First-principles data

LDA predicts that Co2Al3 (I4/mmm, #139) has a net magnetization of 0.19 μ_B/atom.
HSE06 gives a U2Ru2Sn(100) slab (P4/mbm, #127) (film 3.7 angstroms in thickness) a theoretical E_gap of 0.00 eV.
HSE06 gives the (110) surface of La2YNi (P4mm) (9.8 Å film) (remark: doubtful) an electronic density of states near the Fermi level (within about 0.2 eV) of 0.837 states/eV per atom.
HISS gives Sn3Si7 (Imm2) an electronic density of states near the Fermi level (within about 0.4 eV) of 0.044 states/eV per atom.
r2SCAN+SOC predicts that a Ca2PdIn(110) slab (P4/mmm, #123) (film 5.0 angstroms in thickness) has an electronic density of states near the Fermi level (within about 0.2 eV) of 0.423 states/eV per atom.
LDA predicts that a neutral Ga antisite on the Sb site (GaSb) (site 6 of 7) in In3Ga3AlSb7 (Cm, #8) (42-atom cell, chemical potentials of the pure elements) (remark: doubtful: it includes the strain energy of another functional's geometry) has a formation energy of 1.17 eV.
r2SCAN gives Ti-site Sn (SnTi) (site 2 of 3) in TiTaO4 (Cmm2, #35) (1 out of 6) a substitution energy E_sub of 5.35 eV.
HSE12s predicts that a BiInSe3(010) slab (Pnma, #62) (film 4.1 angstroms in thickness) has a valence band maximum below the vacuum level of 6.63 eV.
HSE03 predicts that a W3Al8(100) slab (C2/m, #12) (film 13.4 angstroms in thickness) has a work function φ of 4.13 eV.
r2SCAN gives P substituting for O in α-PbO2 (Pbcn) (1 in 16) a substitution energy E_sub of 1.96 eV.
HSE06 predicts that a neutral Ag monovacancy (VAg) in Sc4Au2AgGa (R-3m, #166) (supercell of 32 atoms) has an electronic density of states near the Fermi level (within about 0.4 eV) of 0.521 states/eV per atom.
evGW0@r2SCAN predicts that CdAlSbTe (R3m) has a theoretical widest DOS gap near the Fermi level EF of 1.818 eV and a theoretical ε(lowest unoccupied) − ε(highest occupied) of 1.818 eV.
r2SCAN gives a neutral Ti antisite on the Ga site (TiGa) in Ti5Ga2C3 (R-3m, #166) (supercell of 40 atoms) an electronic density of states near the Fermi level (within about 0.4 eV) of 0.396 states/eV per atom.
r2SCAN gives CaTi2N3 (Immm, #71) an electronic density of states near the Fermi level (within about 0.2 eV) of 0.381 states/eV per atom.
PBEsol predicts that Si-site Cd (CdSi) (site 2 of 2) in iron disilicide (Cmce, #64) (doped with 6.25% cadmium) (remark: doubtful: the moment doesn't fit the electron count, so bands are partly filled on this k-mesh) has a net μ_spin per cell of 0.787 Bohr magnetons and a largest local spin magnetic moment μ_spin of 0.284 Bohr magnetons.
r2SCAN predicts that In substituting for Sn in AuSnSb2 (I-42d) (1 in 8) has a substitution energy E_sub of -0.06 eV.
PBEsol predicts that a neutral Fe vacancy (site 2 of 3) in Mn3Fe3Ga2 (Pmmm) (32-atom cell) has an average outward movement of the atoms coordinating the defect site of -0.023 Å and a largest host-atom relaxation distance of 0.078 Å.
SCAN predicts that the (010) surface of AcLaS4 (Cm) (5.2 Å film) has a conduction band minimum below the vacuum level of 2.40 eV.
PBEsol predicts that a neutral Mo monovacancy (VMo) in Mo2Ru3Si3Ge2 (P2/m, #10) (30-atom cell, chemical potentials of the pure elements) (remark: doubtful: this method may have relaxed the cell to another structure than the given one) has a formation energy of 0.85 eV.
PBEsol predicts that a neutral As monovacancy (VAs) (next to 2 As and 1 Pd) in Ca3Pd2As4 (C2/m, #12) (36-atom cell, chemical potentials of the pure elements) has a formation energy of 1.11 eV.
LDA predicts that a sheet of SnMoSe4 (Cm) (4 layers) has an electronic density of states near the Fermi level (within about 0.2 eV) of 0.453 states/eV per atom.
r2SCAN predicts that F-site S (SF) (next to 1 Sn) in Rb2PbSnF6 (R3, #146) (1 out of 24) (remark: doubtful: a missing or small moment may come from starting with too little spin, or none) has a substitution energy E_sub of 3.60 eV.
r2SCAN gives a neutral Mg antisite on the Al site (MgAl) in Mg3Y3Pt2Al (P31m, #157) (supercell of 54 atoms) an electronic density of states near the Fermi level (within about 0.4 eV) of 0.656 states/eV per atom.
HSE06 gives TaFeB (P-62m) a theoretical E_gap of 0.00 eV.
r2SCAN gives a neutral Nb interstitial in SnZrNb2S8 (P2/m) (24-atom cell, from the pure elements) (remark: doubtful: it includes the strain energy of another functional's geometry) a formation energy of -1.49 eV.
HISS gives In2VO5 (Cmcm, #63) a largest local spin magnetic moment μ_spin of 0.854 Bohr magnetons.
HSE06 predicts that a SrPdTe(11-20) slab (P-6m2, #187) (film 6.9 angstroms in thickness) (remark: doubtful: it includes the strain energy of another functional's geometry) has a specific surface energy of 0.67 J m⁻².
PBEsol+DMFT predicts that a CaNi4Sb2(100) slab (I4/mcm, #140) (film 7.6 angstroms in thickness) has a theoretical E_gap of 0.00 eV.
PBEsol gives a Ca3Ni4In4(001) slab (I-43m, #217) (film 3.8 angstroms in thickness) an electronic density of states near the Fermi level (within about 0.2 eV) of 0.781 states/eV per atom.
SG4 predicts that a Pt3SSe3Te2(010) slab (Cm, #8) (film 7.8 angstroms in thickness) has a work function φ of 4.95 eV.
In the lab, bulk Si (4-layer polytype, P63/mmc) shows a band gap of 1.2 eV (optical transmission). HSE06 predicts that a hexagonal diamond silicon(10-11) slab (7.3-Å-thick slab passivated with hydrogen) has a theoretical E_gap of 1.70 eV.
r2SCAN predicts that LaPd5Al2 (I4/mmm) has a lattice constant a of 4.188 Å and a c-axis length of 15.07 Å.